Simulation summary

crystal & symmetry & system & experimental value & functional & remark & volume [Å³ per atom] \\
\hline
ZnTl2SiP4 & I-42m & - & - & HSE06 & - & 22.9 \\
CsKRb2Mg4P4 & I4mm & - & - & r2SCAN+D3(BJ)-ATM & - & 26.5 \\
Cu1 Mg4 Sc4 Zn1 & Cmmm, No. 65 & - & - & HSE06 & - & 21.2 \\
F1 K2 Rb1 Te1 & P4/mmm, No. 123 & - & - & WC & - & 30.1 \\
Ge3Si2C & P3m1 & -0.5% biaxial strain in the (10-10) plane & - & r2SCAN & - & 18.0 \\
half-Heusler HfPtGe & F-43m & - & - & LDA & - & 18.5 \\
Ba2 Ga1 Te4 & P2$_{1}$/m, No. 11 & - & - & PBEsol & - & 35.2 \\
Cu3 W1 & Pm$\bar{3}$m, No. 221 & - & - & SCAN & - & 12.7 \\
wolframite-type InVO4 & P2/c & +3% biaxial strain in the (001) plane & unstrained InVO4 (Cmcm): volume = 13.53 Å³/atom (diffraction) & r2SCAN & - & 11.4 \\
Pb3 Si5 & Cm, No. 8 & - & - & HSE06 & - & 26.6 \\
Cs1 F6 K1 Pb1 & P3m1, No. 156 & -3% biaxial strain in the (0001) plane & - & PBEsol & - & 17.8 \\
Al2O3 & Cmc21 & +3% biaxial strain in the (001) plane & unstrained Al2O3 (R-3c): volume = 8.50 Å³/atom (diffraction) & PBEsol & - & 13.8 \\
Pd1 Ru1 Zn2 & Cmmm, No. 65 & - & - & PBEsol & - & 13.4 \\
Al1 Ga3 N4 & R3m, No. 160 & -0.8% uniaxial strain along [11-20] & - & PBEsol & - & 11.1 \\
Cd4Co & I4/m & +1.5% biaxial strain in the (001) plane & - & r2SCAN & doubtful: this method may have relaxed the cell to another structure than the given one & 19.3 \\
As1 Ga6 N4 P1 & P3m1, No. 156 & - & - & r2SCAN+D4 & - & 14.2 \\